DyPtBi (F-43m) by GGA-PBEsol => V/N 24.7 Å³ per atom
trilithium arsenate (Pmn21, No. 31), -1.2% [001] uniaxial strain by SCAN (remark: doubtful) => hole effective mass (harmonic mean over directions) 2.861 m0
ordered Ga0.75Al0.25As0.5Sb0.5 (Cm, No. 8) by HSE => calculated Eg 1.00 eV
zincite (zinc(II) oxide), +1.5% [0001] uniaxial strain by GGA-PBEsol => V/N 11.9 Å³ per atom [experimental value: unstrained ZnO (P63mc): volume = 11.90 Å³/atom (293 K, diffraction)]
Ga2Ca (P63/mmc, No. 194), biaxially strained by +2% in the (0001) plane by GGA-PBEsol => softest optical mode frequency at q = 0 (negative if unstable) 106.3 cm^-1
NiPtIrRu (Pmmm, No. 47) by GGA-PBE => DOS near EF (about ±0.2 eV) 1.718 states/eV per atom, Fermi velocity averaged over the Fermi surface 2.814 10⁵ m/s
In4SbP3 (P-43m), on the lattice of In4SbAs3 by LDA => average nearest-neighbour interatomic distance 2.638 Å, average of the 4 shortest interatomic distances from the P site 2.618 Å
chromium dibromide (C2/m, No. 12) by PBE+D3(BJ) (remark: not the ground state) => V/N 26.1 Å³ per atom